Simulation summary

1. In2AlAs3 in P3m1: PBE+D3(BJ) (remark: doubtful: it includes the strain energy of another functional's geometry) heat of formation -0.24 eV/atom
2. NaSrP in P-62m: GGA-PBE heat of formation -0.81 eV/atom
3. Sn2GeSeTe2 in P3m1: GGA-PBEsol heat of formation -0.26 eV/atom
4. In4PSb2As in Pm: PW91 (remark: doubtful: it includes the strain energy of another functional's geometry) heat of formation -0.16 eV/atom
5. HfPtSe4 in C2/m: PET-MAD-S 1.6+D3(BJ) (machine-learned potential) heat of formation -0.97 eV/atom
6. LaPtGa in P-62m: rev-vdW-DF2 (remark: doubtful: it includes the strain energy of another functional's geometry) heat of formation -1.00 eV/atom
7. WVS2Se2 in P3m1: LDA (remark: doubtful: it includes the strain energy of another functional's geometry) heat of formation -0.86 eV/atom
8. Hf3Zr3C2N4 in Amm2: GGA-PBE heat of formation -1.54 eV/atom
9. orthorhombic silver sulfate: SevenNet-l3i5 (machine-learned potential) heat of formation -0.86 eV/atom; vs experimental value: formation enthalpy -716 kJ/mol (298.15 K, evaluated thermochemical table)
10. Ca4MgPb3Ge4 in P-43m: SevenNet-l3i5 (machine-learned potential) heat of formation -0.38 eV/atom
11. CsCl-type MnV: GGA-PBE (remark: doubtful: it includes the strain energy of another functional's geometry) heat of formation -0.24 eV/atom
12. Hf2TiZr3N4 in Cm: PET-OMat-S (machine-learned potential) heat of formation -1.43 eV/atom
13. ScInO3 in R32: r²SCAN heat of formation -2.81 eV/atom
14. gamma-CuTi-type ZrAg: LDA (remark: doubtful: it includes the strain energy of another functional's geometry) heat of formation -0.17 eV/atom
15. Cd3Zn2S3Se2 in R3m: AM05 (remark: doubtful: it includes the strain energy of another functional's geometry) heat of formation -0.57 eV/atom
16. BaSrHfZrO6 in P2/m: r²SCAN heat of formation -3.61 eV/atom
17. NiIr3Ge2Si2 in Fmm2: GGA-PBE heat of formation -0.31 eV/atom
18. PdPtCd4MgZn in Fmm2: GGA-PBEsol (remark: doubtful: it includes the strain energy of another functional's geometry) heat of formation -0.22 eV/atom
19. Hf3Ge2 in P4/mbm: GGA-PBE (remark: doubtful: it includes the strain energy of another functional's geometry) heat of formation -0.68 eV/atom
20. GdScO3 in P-3m1: MACE-MPA-0 (machine-learned potential) heat of formation -3.53 eV/atom
21. Cs4Bi3Cl3 in Cm: MACE-MPA-0 (machine-learned potential) heat of formation -1.13 eV/atom
22. TiSnS4 in Imma: r²SCAN heat of formation -0.94 eV/atom
23. SrCaGe in Pnma: vdW-DF-C09 heat of formation -0.77 eV/atom
24. Sc2Hf2CuAg3 in I4mm: rev-vdW-DF2 heat of formation -0.14 eV/atom